First-principles data

## rock-salt CZr (space group #225)
DFT-PBEsol results
elastic constant C44: 158.2 GPa
experiment: C44 160 GPa (roughly, at room temperature, from phonon dispersion curves)

## ordered CuIn0.5Al0.5O2 (space group #164)
MACE-MPA-0 (machine-learned potential) results
elastic constant C44: 23.80 GPa
Poisson's ratio (Hill average): 0.352
longitudinal speed of sound in a polycrystal: 5.763 km/s
transverse speed of sound in a polycrystal: 2.755 km/s
elastic Debye temperature: 399.9 K

## CoCu3MnPd3 (space group #115)
SevenNet-l3i5 (machine-learned potential) results
elastic constant C44: 57.35 GPa
Poisson's ratio (Hill average): 0.360
longitudinal speed of sound in a polycrystal: 4.622 km/s
transverse speed of sound in a polycrystal: 2.159 km/s
elastic Debye temperature: 304.1 K

## Heusler MgNi2Sn
DFT-PBEsol results
elastic constant C44: 88.52 GPa
Poisson's ratio (Hill average): 0.319
longitudinal speed of sound in a polycrystal: 5.119 km/s
transverse speed of sound in a polycrystal: 2.638 km/s
elastic Debye temperature: 363.8 K

## Ga8N2P5Sb (space group #160)
PET-OMAD-S (machine-learned potential) results
elastic constant C44: 34.58 GPa
Poisson's ratio (Hill average): 0.309
Vickers hardness (empirical estimate): 5.579 GPa
longitudinal speed of sound in a polycrystal: 5.282 km/s
transverse speed of sound in a polycrystal: 2.776 km/s
elastic Debye temperature: 348.4 K

## ordered Hg0.5Zn0.5S0.5Te0.5 (space group #156)
SevenNet-0 (machine-learned potential) results
elastic constant C44: 12.33 GPa

## LiCaP (space group P-62m)
PET-OMat-S (machine-learned potential) results
elastic constant C44: 46.05 GPa

## Hg3SSeTe (space group #156)
PET-OMat-S+D3(BJ) (machine-learned potential) results
elastic constant C44: 10.19 GPa
Poisson's ratio (Hill average): 0.375
longitudinal speed of sound in a polycrystal: 2.824 km/s
transverse speed of sound in a polycrystal: 1.262 km/s
elastic Debye temperature: 136.2 K

## CdFeO2 (space group #123)
SevenNet-l3i5 (machine-learned potential) results
elastic constant C44: 16.02 GPa
Poisson's ratio (Hill average): 0.372
longitudinal speed of sound in a polycrystal: 5.274 km/s
transverse speed of sound in a polycrystal: 2.377 km/s
elastic Debye temperature: 344.3 K

## Si11Sn (space group #146), keeping the GeSi11 lattice
PET-OMat-S (machine-learned potential) results
elastic constant C44: 46.20 GPa

## Co2CuTa (space group #156)
MACE-MPA-0 (machine-learned potential) results
elastic constant C44: 34.47 GPa
Poisson's ratio (Hill average): 0.364
longitudinal speed of sound in a polycrystal: 4.183 km/s
transverse speed of sound in a polycrystal: 1.936 km/s
elastic Debye temperature: 274.5 K

## Sn2Ge5C (space group P3m1)
GFN1-xTB (tight binding) results
elastic constant C44: 19.81 GPa
Poisson's ratio (Hill average): 0.405
Vickers hardness (empirical estimate): 2.245 GPa
longitudinal speed of sound in a polycrystal: 4.056 km/s
transverse speed of sound in a polycrystal: 1.619 km/s
elastic Debye temperature: 193.7 K

## S2SeSn3 (space group #164), keeping the Pb3S2Se lattice
PET-MAD-S 1.6 (machine-learned potential) results
elastic constant C44: 29.69 GPa
Poisson's ratio (Hill average): 0.245
longitudinal speed of sound in a polycrystal: 3.756 km/s
transverse speed of sound in a polycrystal: 2.184 km/s
elastic Debye temperature: 238.5 K

## CsCl-type FeTi
DFT-PBEsol results
elastic constant C44: 75.88 GPa
Poisson's ratio (Hill average): 0.293
longitudinal speed of sound in a polycrystal: 7.035 km/s
transverse speed of sound in a polycrystal: 3.807 km/s
elastic Debye temperature: 547.2 K
experiment: C44 74.9 GPa (B2 (CsCl type), ultrasonic resonance and velocity), Debye temperature 529 K (CsCl type, Mossbauer lattice temperature from 78-295 K slope, bare Fe atom mass assumed, 57Fe Mossbauer recoil-free fraction)

## fluorite-type PtAl2 (space group Fm-3m)
DFT-r2SCAN results
elastic constant C44: 50.33 GPa
Poisson's ratio (Hill average): 0.359
longitudinal speed of sound in a polycrystal: 5.016 km/s
transverse speed of sound in a polycrystal: 2.354 km/s
elastic Debye temperature: 306.1 K

## Hf2N2Zr (space group #166)
PET-OMAD-S (machine-learned potential) results
elastic constant C44: 100.6 GPa
Poisson's ratio (Hill average): 0.268
longitudinal speed of sound in a polycrystal: 5.405 km/s
transverse speed of sound in a polycrystal: 3.043 km/s
elastic Debye temperature: 420.3 K